DFT results

crystal & space group & case & functional & remark & result & measured \\
\hline
triclinic Mo₂O₂ICl₇ & P1, no. 1 & at a pressure of 0.5 GPa & M06-SX & - & theoretical minimum direct energy gap 1.493 eV & - \\
rhombohedral In₄AlPSb₄ & R3m, no. 160 & - & HISS & doubtful & theoretical minimum direct energy gap 0.272 eV & - \\
rhombohedral TlLi₂BiCl₆ & R-3, no. 148 & at a pressure of 0.5 GPa & HSE & - & theoretical minimum direct energy gap 4.207 eV; orientationally averaged effective hole mass (harmonic average) 0.763 m_0 & - \\
tetragonal Cu₂CdGeTe₄ & I-42m, no. 121 & applied [110]–[001] shear of +3% & CAM-B3LYP & - & theoretical minimum direct energy gap 2.864 eV & - \\
orthorhombic HAlS₂ & Pmn2₁, no. 31 & - & evGW0@r²SCAN & - & theoretical minimum direct energy gap 3.534 eV; median optical transition energy 8.998 eV & - \\
BSb & P42/mnm & - & r²SCANh & - & theoretical minimum direct energy gap 1.376 eV & - \\
PbHg4Se5 & I-4m2 & - & SCAN & doubtful: the gap is so narrow that the bands may be crossed or inverted & theoretical minimum direct energy gap 0.033 eV & - \\
Pb2CdSnSe2S2 & Pm & +0.8% biaxial strain in the (100) plane & HSE & - & theoretical minimum direct energy gap 0.270 eV & - \\
orthorhombic ZrO₂ (zirconium oxide) & Pbcn, no. 60 & - & DD-RSH-CAM & - & theoretical minimum direct energy gap 7.012 eV & ZrO2 (monoclinic, P21/c): smallest direct gap 5.3 eV (electron energy loss spectroscopy) \\
hexagonal BaPdO₃ & P6₃/mmc, no. 194 & - & DD-r²SCANH & - & theoretical minimum direct energy gap 4.037 eV & - \\
cubic Ba₂UMgS₆ & Fm-3m, no. 225 & - & r²SCAN+SOC & - & theoretical minimum direct energy gap 0.597 eV & - \\
monoclinic Pb₂Cd₆Se₇S & Cm, no. 8 & lattice parameters set to Pb₂Sn₆Se₇S values & r²SCAN & - & theoretical minimum direct energy gap 0.946 eV & - \\
monoclinic Pb₄H₈N₂S₂ & C2/c, no. 15 & - & LDA & - & theoretical minimum direct energy gap 1.831 eV & - \\
tetragonal bismuthyl bromide & - & - & r²SCAN+rVV10 & - & theoretical minimum direct energy gap 2.723 eV & smallest direct gap 3.0 eV (293 K, optical absorption) \\
ZrBr2Cl & Amm2 & - & HSE06+D3 & - & theoretical minimum direct energy gap 1.280 eV & - \\
monoclinic Rb₂Ag₂HfTe₄ & C2/m, no. 12 & under biaxial strain of -1% in the (001) plane & HSE & - & theoretical minimum direct energy gap 0.412 eV & - \\
rhombohedral Hg₃Zn₄S₅Se₂ & R3m, no. 160 & - & r²SCAN & - & theoretical minimum direct energy gap 0.151 eV & - \\
tetragonal MgCd₂ZnTe₄ & P-42m, no. 111 & - & HSE & - & theoretical minimum direct energy gap 1.999 eV; orientationally averaged effective hole mass (harmonic average) 0.280 m_0 & - \\
triclinic Ru₂As₂TeSe & P-1, no. 2 & lattice parameters set to Fe₂As₂TeSe values & HSE & - & theoretical minimum direct energy gap 1.839 eV & - \\
rhombohedral AgF₂H & R-3m, no. 166 & +2% (0001) biaxial strain, out-of-plane dimension fixed & GGA-PBEsol & - & theoretical minimum direct energy gap 1.478 eV & - \\
face-centered cubic argon & - & - & HSE06+D3 & - & theoretical minimum direct energy gap 10.18 eV; Voigt–Reuss–Hill shear modulus 1.06 GPa; elastic constant C44 1.51 GPa; isotropic Poisson ratio (VRH) 0.381 & band gap 14.2 eV (exciton series limit in absorption and reflection), shear modulus 1 GPa (solid, 76.8 K, Hill average of single-crystal elastic constants), C44 1.17 GPa (single crystal, 82 K, Brillouin scattering), Poisson's ratio 0.25 (solid, 0 K, sonic) \\
monoclinic Rb₂K₂AgAuP₂ & Pm, no. 6 & under biaxial strain of -0.75% in the (010) plane & M06 & - & theoretical minimum direct energy gap 2.432 eV & - \\
rhombohedral Pb₃CdTe₄ & R-3m, no. 166 & - & GW (G₀W₀@r²SCAN) & - & theoretical minimum direct energy gap 1.197 eV & - \\
chalcopyrite zinc tin phosphide & I-42d, no. 122 & under biaxial strain of +1% in the (110) plane & HSE & - & theoretical minimum direct energy gap 1.566 eV; total energy per atom referenced to zero strain 2.109 meV/atom; mean in-plane normal stress in the tension-positive convention 1.531 GPa & unstrained ZnSnP2 (I-42d): band gap 1.66 eV (298 K, direct) \\